First-principles data

Re₂N (space group P6₃/mmc, #194)
functional: r2SCAN
bulk modulus K: 420 GPa
lab value: bulk modulus = 401 GPa (powder, experimental bulk modulus from cited work)

BaMg₂Zn₉ (space group R3̄m, #166)
functional: r2SCAN
bulk modulus K: 65 GPa

Ti₃SbN (space group Cmcm, #63)
functional: r2SCAN
bulk modulus K: 152 GPa

CuNiGaF₆ (space group P3̄1c, #163)
functional: r²SCAN+U
bulk modulus K: 71 GPa

La₂CuAu₄Al₃ (space group P4̄m2, #115)
functional: r2SCAN
bulk modulus K: 102 GPa

C12H23NO6 (space group P1)
functional: r²SCAN+rVV10
bulk modulus K: 12 GPa

Fe₃Co₂Ir₃ (space group Pmmm, #47)
functional: r2SCAN
bulk modulus K: 234 GPa

Ba₂MgRuO₆ (space group Fm3̄m, #225)
functional: r2SCAN
bulk modulus K: 135 GPa

YRhPdIn (space group F4̄3m, #216)
functional: r2SCAN
bulk modulus K: 126 GPa

Ba2Cu2P2Te2O13 (space group C2/c)
functional: r2SCAN
bulk modulus K: 64 GPa

TiTa₃ (space group P4/mmm, #123)
functional: r2SCAN
bulk modulus K: 166 GPa

Zn₂Cr₃O₈ (space group P6₃mc, #186)
functional: r²SCAN+U
bulk modulus K: 168 GPa

LuCu₂O₄ (space group I4₁/a, #88)
functional: r2SCAN
bulk modulus K: 183 GPa

Y₃Sc₃RhSi₂ (space group Amm2, #38)
functional: r2SCAN
bulk modulus K: 82 GPa

orthorhombic sodium metatantalate (space group Pnma, #62)
functional: r2SCAN
bulk modulus K: 134 GPa

YMn₄Ga₄Al₄ (space group I4/mmm, #139)
functional: r2SCAN
bulk modulus K: 82 GPa

LaYS3 (space group Pnma)
functional: r2SCAN
bulk modulus K: 80 GPa

Y2TiRuSi2 (space group P-4m2)
functional: r2SCAN
bulk modulus K: 105 GPa

MgFeInO4 (space group Imma)
functional: r²SCAN+U
bulk modulus K: 169 GPa

RbC₆O₂Br₄ (space group P2₁2₁2₁, #19)
functional: r2SCAN
bulk modulus K: 9 GPa

YAg₂SbS₄ (space group P2/m, #10)
functional: r2SCAN
bulk modulus K: 69 GPa

AuPSe₄ (space group P1̄, #2)
functional: r²SCAN+rVV10
bulk modulus K: 16 GPa

Ba₂SrGa₂As₄ (space group C2/m, #12)
functional: r²SCAN+rVV10
bulk modulus K: 43 GPa

MgIrPtB (space group Amm2, #38)
functional: r2SCAN
bulk modulus K: 196 GPa

Fe(SeO3)F (space group P21/c)
functional: r²SCAN+U
bulk modulus K: 70 GPa

C₃₄H₃₂N₄O₈Zn₂ (space group P1̄, #2)
functional: r²SCAN+rVV10
bulk modulus K: 16 GPa

Ca₂ZnBiN (space group P4/mmm, #123)
functional: r2SCAN
bulk modulus K: 66 GPa

Zr3TaC4 (space group Pm-3m)
functional: r2SCAN
bulk modulus K: 257 GPa

Gd₃InO₆ (space group R3̄, #148)
functional: r2SCAN
bulk modulus K: 147 GPa

Ba₆OSe₃S₂ (space group C2/m, #12)
functional: r²SCAN+rVV10
bulk modulus K: 45 GPa

BaRu₂Al₉ (space group P6/mmm, #191)
functional: r2SCAN
bulk modulus K: 84 GPa

Ir₂AuSn₄ (space group R3̄m, #166)
functional: r2SCAN
bulk modulus K: 121 GPa